Simulation summary

| crystal | space group | case | theory | remark | result | measured |
|---|---|---|---|---|---|---|
| triclinic Gd3CuO6 (gadolinium copper oxide) | P-1, no. 2 | - | GGA-PBEsol | - | largest local spin magnetic moment μ_spin 6.770 μB; hole effective mass m_h* harmonically averaged over directions 1.418 m0; arithmetic mean of the Voigt and Reuss shear moduli 56.77 GPa; isotropic Young's modulus in the Voigt–Reuss–Hill (VRH) scheme 149.4 GPa; Hill-averaged Poisson ratio 0.316; v_L (polycrystal) 5.129 km/s | - |
| hexagonal lead monotelluride (PbTe) | P6_3/mmc, no. 194 | (11-20) in-plane biaxial strain of +2.4%, no out-of-plane cell relaxation | MACE-MPA-0 (machine-learned potential) | - | softest optical mode frequency at q = 0 (negative if unstable) -45.76 cm-1 | - |
| trigonal Pt5S3Se5Te2 | P3m1, no. 156 | (0001) in-plane biaxial strain of -3%, no out-of-plane cell relaxation | r²SCAN-L | - | electronic density of states near the Fermi level (within about 0.4 eV) 0.255 states/eV per atom | - |
| orthorhombic CoPdNi4 intermetallic | Cmmm, no. 65 | under biaxial strain of +2.25% in the (001) plane | PBEsol+SOC | - | electronic density of states near the Fermi level (within about 0.2 eV) 1.488 states/eV per atom; largest local spin magnetic moment μ_spin 1.862 μB; largest absolute orbital contribution to an atom's magnetic moment 0.103 μB | - |
| orthorhombic MgPtO3 (magnesium platinum oxide) | Cmcm, no. 63 | - | HSE | - | calculated bandgap energy 3.4 eV | - |
| α-ditantalum carbide | - | - | AM05 | - | volume 14 A^3/atom | volume 13.77 Å³/atom (293 K, diffraction) |
| orthorhombic BaAuAgGe2 (barium gold silver germanide) | F222, no. 22 | - | HSE | - | volume 23 A^3/atom | - |
| tetragonal K2HgF5 (potassium mercury fluoride) | P4/mmm, no. 123 | - | GGA-PBEsol | - | ΔH_f -1.9 eV atom⁻¹ | - |
| hexagonal CaGaAsO | P6_3mc, no. 186 | - | DFT-LDA | doubtful: it includes the strain energy of another functional's geometry | ΔH_f -1.8 eV atom⁻¹ | - |
| tetragonal YV2Ga2 intermetallic | I4/mmm, no. 139 | 10 GPa | DFT-LDA | - | volume 15 A^3/atom | - |
| Na3MoO3F3 | R3 | - | DFT-LDA | - | calculated bandgap energy 4.2 eV | - |
| Sc2MnAgC | P4/mmm | +1.5% uniaxial strain along [001], other dimensions held | MACE-MPA-0 (machine-learned potential) | - | maximum zone-centre vibrational frequency of the computational cell 551.1 cm-1; strain-induced change in total energy 1.309 meV/atom; uniaxial stress (tension positive) 1.685 GPa | - |
| orthorhombic Sr2IrRhIn4 intermetallic | Amm2, no. 38 | - | r²SCAN | - | electronic density of states near the Fermi level (within about 0.2 eV) 0.501 states/eV per atom | - |
| tetragonal Zn2GeTe4 | I-42m, no. 121 | - | HSE | - | softest optical mode frequency at q = 0 (negative if unstable) 56.11 cm-1 | - |
| Cu2GaAlSeS3 | P1 | - | GGA-PBEsol | - | ΔH_f -0.7 eV atom⁻¹ | - |
| InAl2NAs2 | P3m1 | -1.5% biaxial strain in the (0001) plane | DFT-LDA | - | volume 19 A^3/atom | - |
| trigonal Ga6P2AsSb3 | P3m1, no. 156 | under uniaxial strain of +1.2% in the [0001] direction | r²SCAN | - | a-axis lattice constant 4.120 Å; c-axis length 20.46 Å; density ρ 5.084 g/cm^3; mean NN distance 2.487 Å; shortest Ga nearest-neighbour distance 2.379 Å; longest Ga–X distance (X = first-shell neighbor) 2.679 Å | - |
| Rb5K3S4 | Pm | - | r²SCAN | - | density ρ 2.776 g/cm^3; mean NN distance 3.224 Å; a-axis lattice constant 8.186 Å; cell length b 5.042 Å; c-axis length 9.753 Å; conventional unit-cell parameter β 90.40 deg | - |
| cubic ZrFeRhGa intermetallic | F-43m, no. 216 | (001) in-plane biaxial strain of +1.5%, no out-of-plane cell relaxation | MACE-MPA-0 (machine-learned potential) | - | strain-induced change in total energy 6.931 meV/atom; average of the two in-plane principal stresses (tension taken as positive) 4.678 GPa | - |
| Ir2CoNi | C2/m | -0.75% uniaxial strain along [100] | N12 | - | electronic density of states near the Fermi level (within about 0.2 eV) 1.487 states/eV per atom; average Fermi velocity 3.041 10⁵ m/s; spin polarisation near the Fermi level -12.94 %; largest local spin magnetic moment μ_spin 1.285 μB; strain-induced change in total energy 1.023 meV/atom; uniaxial stress (tension positive) -3.215 GPa | - |
| orthorhombic InGa3Al2As6 (indium gallium aluminum arsenide) | Pmm2, no. 25 | - | r²SCAN | without LO-TO splitting | ω_max(Γ) 372 cm-1 | - |
| triclinic Ga7N3Sb2As2 | P1, no. 1 | - | HSE | - | density ρ 6.002 g/cm^3; mean NN distance 2.170 Å; a-axis lattice constant 6.422 Å; cell length b 6.451 Å; c-axis length 6.456 Å; average distance between As and its 4 nearest neighbours 2.462 Å | - |
| Ni2STe | P-4m2 | - | PBEsol+DMFT | - | largest screened d-shell local moment in the paramagnetic phase 0.126 μB; largest instantaneous d-shell moment m_inst 1.045 μB; mass enhancement m*/m 1.389 | - |
| Ta2CoAl3 | R-3m | at 5 GPa | BEEF-vdW | - | electronic density of states near the Fermi level (within about 0.2 eV) 0.795 states/eV per atom | - |